Computed values

LaOH (space group F-43m) by vdW-DF3-opt1 (remark: doubtful) → reciprocal of the direction-averaged inverse hole effective mass 1.400 m0
Cd2Sn2S3Se (space group R-3m) by PET-OMAD-S (machine-learned potential) → volume per atom 22.2 Å^3/atom
ordered Mg0.25Zn0.75O (space group Pm), -0.75% [001] uniaxial strain by HSE06@PBE → calculated direct band gap 3.135 eV [measured: Mg0.25Zn0.75O (alloy, P63mc): band gap = 3.83 eV (film, optical absorption)]
ordered Cs0.5K0.5InF3 (space group R3), under biaxial strain of +0.8% in the (10-10) plane by DFT-PBEsol (remark: doubtful) → electron effective mass 0.67 m0
ordered Pb2HgSe0.5Te2.5 (space group Cm) by DFT-PBEsol (remark: doubtful: the gap is so narrow that the bands may be inverted) → reciprocal of the direction-averaged inverse hole effective mass 0.290 m0
C12H6N2O2S (space group P2_1/c), at p = 6 GPa by PBE0 → calculated direct band gap 3.603 eV
In6AlAs2P5 (space group Cm) by B1WC → calculated direct band gap 1.346 eV
Nb2Co3Mo (space group R-3m) by hybrid DFT (HSE06) → softest optical mode frequency at q = 0 (negative if unstable) 82.14 1/cm
corundum-type vanadium(III) oxide (space group R-3c) by MS-B86bl → volume per atom 10.3 Å^3/atom [measured: volume = 9.88 Å³/atom (diffraction)]
C5H4F2OS2 (space group C2/c), under biaxial strain of +1% in the (100) plane by MS1 → calculated Eg 3.83 eV
Nb4ZnC2As (space group P-6m2), biaxially strained by +1.5% in the (0001) plane, cell otherwise fixed by MACE-MPA-0 (machine-learned potential) → ΔE vs. the undeformed cell 7.780 meV/atom, average of the two in-plane principal stresses (tension taken as positive) 5.436 GPa
BeMg2Te2Se (space group Cm) by DFT (r2SCAN) → softest optical mode frequency at q = 0 (negative if unstable) 37.63 1/cm, mean high-frequency relative permittivity 5.362, static refractive index n(0) averaged over directions 2.316
Pd6CuAl2 (space group Fmmm) by DFT (r2SCAN) → average DOS within approximately ±0.2 eV of the Fermi level 0.318 states/eV per atom, Voigt–Reuss–Hill shear modulus 59.60 GPa, E_Hill 160.3 GPa, Hill-averaged Poisson ratio 0.345, longitudinal acoustic velocity (polycrystalline average) 5.049 km/s, vt (polycrystal) 2.455 km/s
YAuGa (space group C2/m) by AM05 → average DOS within approximately ±0.2 eV of the Fermi level 0.399 states/eV per atom
Ge2Bi2Te5 (space group P1), P1 configuration, 44% heteroatomic pairs by DFT-PBEsol → E − E(Cm ordering) -7.590 meV/atom
RuCo2NiAl2 (space group P3m1), at p = 2.5 GPa by PBEsol+DMFT → calculated Eg 0.00 eV
Li8ZrSnO8 (space group Amm2) by GLLB-SC (remark: doubtful) → reciprocal of the direction-averaged inverse hole effective mass 6.529 m0
SrPbW2S8 (space group I-4) by hybrid DFT (HSE06) → calculated direct band gap 1.939 eV
C12H8AuN5O3 (space group C2), under biaxial strain of +0.75% in the (001) plane by r2SCAN+D4+SOC → calculated direct band gap 1.475 eV
TaRuCoGa (space group F-43m), under biaxial strain of -1% in the (111) plane by DFT (LDA) → magnetization M 0.16 μB per atom
layered perovskite strontium orthotitanate, under biaxial strain of +1.5% in the (001) plane by DFT-PBEsol → reciprocal of the direction-averaged inverse hole effective mass 1.481 m0, ΔE vs. the undeformed cell 4.632 meV/atom, average of the two in-plane principal stresses (tension taken as positive) 3.775 GPa
BaZnGa2 (space group Cmcm) by HSE12s → calculated Eg 0.00 eV
PdMoO4 (space group P2/c) by DFT-PBEsol → 589 nm reflectivity 42.41 %, n at 589 nm 2.418, k at 589 nm 2.261, n at 193 nm 1.494, k at 193 nm 1.207
Ir3CuAl6 (space group P3m1), under biaxial strain of +2% in the (0001) plane by DFT (r2SCAN) (remark: doubtful) → ΔE vs. the undeformed cell 11.35 meV/atom
Ga2TeSe4 (space group C2/m) by r2SCAN+D3(BJ) → electron effective mass 0.38 m0
Fe2Se3O12 (space group P2_1/c) by DFT-PBEsol (remark: not the ground state) → magnetization M 0.59 μB per atom
ordered PbS0.5Te0.5 (space group P-1) by DFT-PBEsol → volume per atom 29.1 Å^3/atom
SrGa2PtO6 (space group R-3) by DFT-PBEsol → bulk modulus B0 113 GPa
GdCN2F (space group Cmcm), in the LaCN2F lattice by M05-2X → calculated Eg 6.82 eV
Mg2Al2ZnS6 (space group C2/m) by PET-OMat-S (machine-learned potential) (remark: without LO-TO splitting) → ω_max(Γ) 394 1/cm
Ta7VC4 (space group Pm) by DFT-PBEsol → average DOS within approximately ±0.4 eV of the Fermi level 0.325 states/eV per atom
C9H9ClN2O2 (space group P-1), under biaxial strain of +2.4% in the (001) plane by OFR2 → calculated direct band gap 2.540 eV